* Ca3 Ga2 Ge2 (100) (Immm, #71), 10.1 Å film: HSEsol calculated bandgap energy 0.00 eV
* Fe1 Ge2 Mn1 Y1, slab cut parallel to the (100) plane, about 8 Å thick, with Cu for the outermost Mn: PBEsol calculated bandgap energy 0.00 eV
* K1 O6 Ti3 (P21/m, #11): HSE06 calculated bandgap energy 0.00 eV
* N2 O1 Sn1 Ti4 (Amm2, #38): r²SCAN calculated bandgap energy 0.00 eV
* LiScRu2O6 (Pmc21): r²SCAN calculated bandgap energy 0.00 eV
* Ba1 O6 Rh1 Te1 (11-20) (P312, #149), 5.2 Å film: PBEsol calculated bandgap energy 0.41 eV
* F2 O2 Rb1 (100) (C2/m, #12), 6.7 Å film: PBEsol calculated bandgap energy 0.00 eV
* Cd2 S2 Se3 Zn3 (11-20) (R3m, #160), 8.0 Å film: PBEsol calculated bandgap energy 1.74 eV
* Ag1 As1 O4 Zn1 (I-4, #82): r2SCAN+rVV10 calculated bandgap energy 1.38 eV
* Ag1 Cu5 (110) (P4/mmm, #123), 3.7 Å film: HISS calculated bandgap energy 0.00 eV
* Ba3La6Co2Cu (P-31m): HSE06 calculated bandgap energy 0.00 eV
* Ag3 As1 S4 (100) (I-42m, #121), 14.1 Å film: HSE06 calculated bandgap energy 1.94 eV
* In2 S3 Sb2 Te3 (Pm, #6): HSE06+D3(BJ) calculated bandgap energy 0.00 eV
* Ag1 Cd1 Cu1 I4 (C2, #5): r2SCANh calculated bandgap energy 2.56 eV
* Nb5 S2 (I4/mmm, #139): HSE06 calculated bandgap energy 0.00 eV
* IrRhGe4 (I41/amd), (110) surface, 4.2 Å film: HSE12+SOC calculated bandgap energy 0.00 eV
* Co3 Fe1 Ga2 (P4/mmm, #123): SCAN+rVV10 calculated bandgap energy 0.00 eV
* Ga2 Mg5 Rh4 (001) (P-1, #2), 14.9 Å film: optB86b-vdW calculated bandgap energy 0.00 eV
* Al1 Ga2 N3 (110) (C2221, #20), 12.7 Å film: HSE06 calculated bandgap energy 0.90 eV; vs experimental value: Al1 Ga2 N3 (alloy, P63mc): band gap = 4.09 eV (film, photoluminescence peak)
* Mo1 Se2 Te2 W1 (Cm, #8), two-dimensional crystal, 1 layer: rVV10 calculated bandgap energy 1.07 eV
* Sc1 V2 (110) (I4/mmm, #139), 4.5 Å film: HSE06 calculated bandgap energy 0.00 eV
* Pb4SnSe2Te3 (C2/m), (010) surface, 8.9 Å film: HSE06 calculated bandgap energy 1.39 eV
* V7Mo2 (C2/m), (001) surface, 8.5 Å film: HSE06 calculated bandgap energy 0.00 eV
* Ca1 O6 V2 (C2/m, #12): HLE17 calculated bandgap energy 2.72 eV
* Ag2AlF5 (Immm), (010) surface, 14.0 Å film: HSE06 calculated bandgap energy 3.25 eV
* H1 O1 S1 Y1 (P21/m, #11): r²SCAN calculated bandgap energy 3.04 eV
* Zr2HF (P-4m2): r²SCAN calculated bandgap energy 0.00 eV
* Ag1 Cu1 Sc1 Y1 (F-43m, #216): HSE12 calculated bandgap energy 0.00 eV
* FrCuF3 (I4/mcm): vdW-DF2 calculated bandgap energy 0.00 eV
* Ta4Cr, (100) film, about 7 Å thick ({210} on the underlying cubic axes), with Hf for the outermost Ta: HSE06 calculated bandgap energy 0.00 eV
* La2Ni2Ga (C2/c), (010) surface, 5.5 Å film: EV93 calculated bandgap energy 0.00 eV
* Ag1 Pt4 (100) (I4/m, #87), 9.4 Å film: HISS+SOC calculated bandgap energy 0.00 eV